Simulation summary

At the PET-OMat-S+D3(BJ) (machine-learned potential) level, Ag2ZnSiTe4 in I-4 (remark: without LO-TO splitting) shows a highest optical phonon frequency at Γ of 336 cm⁻¹.

According to GGA-PBEsol, barium selenide (Ba4Se3) in R-3m (remark: without LO-TO splitting) has a highest optical phonon frequency at Γ of 138 cm⁻¹.

At the rVV10 level, C18H10F3NO6S4 in P-1 (under 3 GPa pressure) (remark: without LO-TO splitting) shows a highest optical phonon frequency at Γ of 3167 cm⁻¹.

At the PET-MAD-S 1.6+D3(BJ) (machine-learned potential) level, borazine (BNH2) (under 1 GPa pressure) (remark: without LO-TO splitting) shows a highest optical phonon frequency at Γ of 3567 cm⁻¹. When BNH2 (P43212) at ambient pressure is measured, the highest zone-centre phonon is 3442 cm⁻¹ (105 K, ATR infrared spectroscopy).